Calculated properties

compound & symmetry & system & functional & volume [Å3/atom] & experiment \\
\hline
Sc$_{3}$Cu$_{2}$ & I4/mmm & at 4 GPa & r²SCAN+SOC & 18.1 & - \\
Ga$_{2}$SbS$_{4}$ & I4/m & - & PET-OMAD-S (machine-learned potential) & 22.6 & - \\
SrCdBiF & P4/nmm & -1% uniaxial strain along [110] & HSE06 & 24.8 & - \\
V$_{2}$Pt$_{3}$Zn & P4/mmm & -1.5% uniaxial strain along [001] & HSE06 & 13.9 & - \\
FeMn$_{3}$B$_{2}$ & Fmm2 & - & PBEsol & 8.4 & - \\
ZnGaAlS$_{2}$O$_{2}$ & C2 & -1% biaxial strain in the (001) plane & PBEsol & 16.0 & - \\
KGaSe$_{2}$ & C2/c & +0.8% biaxial strain in the (001) plane & r²SCAN & 30.7 & - \\
AlVO4 & F-43m & - & PET-MAD-S 1.6 (machine-learned potential) & 20.9 & - \\
orthorhombic Bi$_{2}$Se$_{3}$ & - & - & r²SCAN+D3(BJ) & 28.4 & volume = 28.11 Å³/atom (diffraction) \\
Mo$_{2}$GaC MAX phase & - & -1% biaxial strain in the (0001) plane & HSE06 & 12.9 & - \\
Ti$_{5}$Cu$_{3}$ & P-4m2 & - & PBEsol & 14.3 & - \\
Ir$_{3}$Zn & P-6m2 & - & r²SCAN & 14.0 & - \\
Mg$_{3}$Hf$_{3}$Ir$_{3}$InGa$_{2}$ & Imm2 & - & HSE06 & 16.7 & - \\
HfSiGe$_{2}$O$_{8}$ & Cmmm & - & r²SCAN & 9.7 & - \\
Ta$_{2}$RuRh & Fm-3m & - & PBEsol & 15.6 & - \\
BaB2GeO6 & R-3 & -0.75% uniaxial strain along [0001] & PBEsol & 11.6 & - \\
FeGeF$_{6}$ & R-3 & - & r²SCAN+rVV10 & 11.7 & - \\
LaSiAl$_{3}$ & I4mm & - & r²SCAN+SOC & 20.2 & - \\
Al3Ga2NPAs3 & Cm & - & PET-OMat-S (machine-learned potential) & 20.1 & - \\
Zr$_{2}$FeAl$_{3}$ & R-3m & - & PBEsol & 16.4 & - \\
BaBiSe$_{3}$ & Imma & - & optB88-vdW & 33.4 & BaBiSe3 (P212121): volume = 30.14 Å³/atom (diffraction) \\
CaRuGa2 & P4/mmm & - & PBEsol & 17.4 & - \\
HfTiB4 & Pmmm & - & mBEEF & 9.1 & - \\
ZrGeSb & P4/nmm & - & SevenNet-l3i5 (machine-learned potential) & 21.5 & - \\